Formula, Symmetry, System, Functional, V/N [A^3/atom], experiment
RbPrS2, "R-3m, rhombohedral", -, PET-OMat-S (machine-learned potential), 30.3, "volume 29.44 Å³/atom (293 K, diffraction)"
Au2Pb3, P63/mmc, -, r2SCAN meta-GGA, 27.1, -
Sr4Al2C, "I4_1/amd, tetragonal", -, SevenNet-l3i5 (machine-learned potential), 30.7, -
Cs2CuAsCl6, "Fm-3m, cubic", -, HSE06 hybrid DFT, 26.7, -
GeSi6C, "Amm2, orthorhombic", -, r2SCAN meta-GGA, 17.7, -
Hf3NbCN2, "Imm2, orthorhombic", under uniaxial strain of +0.5% in the [001] direction, GGA-PBEsol, 12.9, -
MgSn5Se6, "C2/m, monoclinic", -, r2SCAN meta-GGA, 26.5, -
α-Bi2O3, "P2_1/c, monoclinic", "(001) biaxial strain, ε = +3%", GGA-PBEsol, 16.9, unstrained Bi2O3 (P21/c): volume 16.51 Å³/atom (diffraction)